First-principles data

crystal & symmetry & system & functional & remark & result & observed \\
\hline
SnGeSSe & No. 26 & +1.5% uniaxial deformation along [001], cell otherwise fixed & rev-vdW-DF2 & - & E$_{strain}$ 0.864 meV per atom; σ (uniaxial, tension positive) 0.875 GPa & - \\
MoSnS$_2$Se$_2$ & No. 187 & external pressure of 6 GPa & PBE+D3(BJ) & - & lattice parameter a 3.367 angstrom; lattice parameter c 11.48 angstrom; density 6.434 g/cm³; mean NN distance 2.537 angstrom; avg. NN distance at the Mo site (6 neighbors) 2.533 angstrom & - \\
ScPb$_2$TaO$_6$ & No. 25 & ε$_{biax}$ = +0.5% in the (001) plane & GGA-PBEsol & without LO-TO splitting & highest optical phonon frequency at Γ 735 cm⁻¹ & unstrained ScPb2TaO6 (Fm-3m): highest zone-centre phonon = 830 cm⁻¹ (Raman scattering) \\
Hg$_2$Bi & No. 227 & - & GGA-PBE & - & density of states within about 0.2 eV of the Fermi energy 0.522 states/eV per atom & - \\
ZnTe5 & Pmna & - & GGA-PBEsol & - & enthalpy of formation 0.12 eV per atom & - \\
hexagonal MoP & - & - & GGA-PBE & without LO-TO splitting & highest optical phonon frequency at Γ 400 cm⁻¹ & highest zone-centre phonon = 409 cm⁻¹ (single crystal, Raman at room temperature) \\
PbZrS3 & P4mm & - & GGA-PBE & - & enthalpy of formation -1.02 eV per atom & - \\
W$_4$Se$_5$Te$_3$ & No. 156 & - & DFT-LDA & - & electron effective mass m* 0.44 mₑ & - \\
ZrNi$_6$Ge$_3$Si$_3$ & No. 187 & - & PW91 & doubtful: it includes the strain energy of another functional's geometry & enthalpy of formation -0.38 eV per atom & - \\
cubic BaTiO$_3$ & - & - & SCAN & - & electron effective mass m* 0.64 mₑ & BaTiO3 (P4mm): electron mass = 6.5 m_e \\
Mn$_3$Fe$_3$Sn$_2$N$_2$ & No. 115 & - & PET-OMat-S (machine-learned potential) & without LO-TO splitting & highest optical phonon frequency at Γ 543 cm⁻¹ & - \\
Pb$_2$BiVO$_6$ & No. 123 & - & GGA-PBEsol & not the ground state; doubtful & largest single-site spin moment (m$_{max}$) 0.699 μB & - \\
HfZrO$_4$ & No. 65 & - & HSEsol & - & theoretical band gap 5.21 eV & - \\
NbFe$_2$Al & No. 225 & in the unit cell of VFe$_2$Al & r2SCAN meta-GGA & - & net magnetization 0.00 μ_B/atom & - \\
Ta$_2$NbMoCo$_8$ & No. 156 & - & PET-OMat-S (machine-learned potential) & - & V/N 12.5 Å³/atom & - \\
β-InSe & - & (0001) in-plane biaxial strain of -4.5%, no out-of-plane cell relaxation & DFT-LDA & - & electron effective mass m* 0.09 mₑ & unstrained InSe (phase not stated): electron mass = 0.143 m_e \\
NbMoPt$_4$Si$_6$ & No. 6 & [010] axis strained uniaxially by -1% & GGA-PBE & - & V/N 15.2 Å³/atom & - \\
In6AlGaSe8 & Amm2 & - & rSCAN & doubtful: it includes the strain energy of another functional's geometry & enthalpy of formation -0.64 eV per atom & - \\
ZrMn2 & P63/mmc & on the lattice of TiMn2 & LAK & - & density of states within about 0.4 eV of the Fermi energy 1.077 states/eV per atom & - \\
PbGe & No. 166 & - & PET-MAD-S 1.6 (machine-learned potential) & - & V/N 29.0 Å³/atom & - \\
Ag$_2$SnBr$_6$ & No. 225 & - & GGA-PBEsol & without LO-TO splitting & highest optical phonon frequency at Γ 230 cm⁻¹ & - \\
ZrAg$_3$B$_2$ & No. 191 & - & PET-OMat-S (machine-learned potential) & - & arithmetic mean of the Voigt and Reuss shear moduli 53.58 GPa; VRH Young's modulus 142.5 GPa; second-order elastic constant C$_{11}$ 183.2 GPa; second-order elastic constant C$_{12}$ 116.5 GPa; second-order elastic constant C$_{13}$ 111.9 GPa; second-order elastic constant C$_{33}$ 212.6 GPa & - \\
NaMnVF$_6$ & No. 102 & - & r2SCAN meta-GGA & - & V/N 12.7 Å³/atom & - \\
ZnCdSn2O6 & R3 & - & PET-MAD-S 1.6+D3(BJ) (machine-learned potential) & - & V/N 12.0 Å³/atom & - \\